Compound	Space group	System	Method	Atomic volume [A^3/atom]	experiment
TiTaVRh	F-43m	-	GGA-PBEsol	14.8	-
tetragonal BiHfZn	I4/mmm, tetragonal	-	HISS+SOC	22.5	-
monoclinic AgRhTi	C2/c, monoclinic	-	HSE	15.4	-
tetragonal BaCu2Ge2La	P4mm, tetragonal	-	PET-OMAD-S (machine-learned potential)	23.1	-
CsCl-type LaZn	Pm-3m, cubic	-	BLYP	28.2	volume = 26.37 Å³/atom (diffraction)
orthorhombic SbTe2Y3	Immm, orthorhombic	-	r2SCAN+D3(BJ)	29.0	-
ω-niobium	-	-	MS-PBEl	18.2	Nb (Im-3m): volume = 18.56 Å³/atom (diffraction)
monoclinic LuO3Y	P21/m, monoclinic	-	GGA-PBEsol	15.8	-
tetragonal FeGeK2Te4	I-42m, tetragonal	+1% uniaxial strain along [001]	GGA-PBEsol	31.2	-
hexagonal GaNiTi	P-62m, hexagonal	-0.5% biaxial strain in the (10-10) plane	HSE	13.5	unstrained GaNiTi (P-62m): volume = 14.08 Å³/atom (diffraction)
BaLaNO	R3m	+1.5% biaxial strain in the (10-10) plane	GGA-PBEsol	19.6	-
orthorhombic Al3Fe6Si2V	Cmmm, orthorhombic	+1.6% uniaxial strain along [001]	r²SCAN	11.1	-
CrB-type calcium monosilicide	Cmcm, orthorhombic	-1% uniaxial strain along [100]	SevenNet-0 (machine-learned potential)	23.6	unstrained CaSi (Cmcm): volume = 24.22 Å³/atom (diffraction)
cubic AlNiRuSc	F-43m, cubic	-	PET-OMat-S (machine-learned potential)	14.4	-
orthorhombic HfIn3Nb2Ti6	Cmmm, orthorhombic	-	GGA-PBEsol	18.1	-
monoclinic CdGeNa2Se2Te2	C2, monoclinic	-	r²SCAN	28.5	-
monoclinic Ac4N2O3	C2/m, monoclinic	-	GGA-PBEsol	21.1	-
tetragonal Mn2ScSi2	I4/mmm, tetragonal	-	r²SCAN	14.7	-
rhombohedral AlN7Sc5Y	R3m, rhombohedral	-1% uniaxial strain along [1-100]	r²SCAN	11.3	-
tetragonal Ga2NP	P-4m2, tetragonal	-	DFT-LDA	14.9	-
orthorhombic Ag4In3La2Zn	Amm2, orthorhombic	-	GGA-PBEsol	22.9	-
Ga2AlIn2Sb5	R3m	-	r²SCAN	31.5	-
orthorhombic CdCu4O6Sr	Pmm2, orthorhombic	-	MACE-MPA-0 (machine-learned potential)	13.1	-
tetragonal CdAs2 (cadmium diarsenide)	I4122, tetragonal	-	BLYP+D3(BJ)-ATM	25.1	-